compound & symmetry & system & functional & cell volume per atom [A^3/atom] & observed \\
\hline
Lu6AuHg & Pm-3 & - & PET-MAD-S 1.6 (machine-learned potential) & 24 & - \\
Pd₂GeBi & Cm, no. 8 & -1% [100] uniaxial strain & PET-MAD-S 1.6 (machine-learned potential) & 19 & - \\
3C-AlN & - & -0.75% [111] uniaxial strain & PBEsol+D3(BJ) & 10 & unstrained AlN (P63mc): volume = 10.43 Å³/atom (diffraction) \\
GeZrO3 & Pm-3m & - & SevenNet-l3i5 (machine-learned potential) & 14 & - \\
ordered W₀.₂₅Mo₀.₇₅ & P2/m, no. 10 & +4.5% [100] uniaxial strain & PET-OMat-S (machine-learned potential) & 16 & - \\
ZnGaInO₄ & R3m, no. 160 & - & CHGNet 0.3.0 (machine-learned potential) & 12 & - \\
TaS₂ & R3̄m, no. 166 & - & vdW-DF-C09 & 19 & TaS2 (Fmm2): volume = 35.06 Å³/atom (diffraction) \\
Ag2CuBi & P3m1 & - & MACE-MPA-0 (machine-learned potential) & 21 & - \\
Mg2Co2Cd3 & P63/mmc & - & DFT (PBE) & 18 & - \\
delafossite CuLaO₂ & - & - & MACE-MPA-0 (machine-learned potential) & 18 & volume = 18.10 Å³/atom (diffraction) \\
Pd₃Pt₅Si₈ & Pm, no. 6 & under an applied pressure of 3 GPa & PET-OMAD-S (machine-learned potential) & 15 & - \\
Ru₃LuB₂ & P6/mmm, no. 191 & under biaxial strain of -3% in the (0001) plane & PET-OMat-S (machine-learned potential) & 13 & unstrained Ru3LuB2 (P6/mmm): volume = 12.88 Å³/atom (diffraction) \\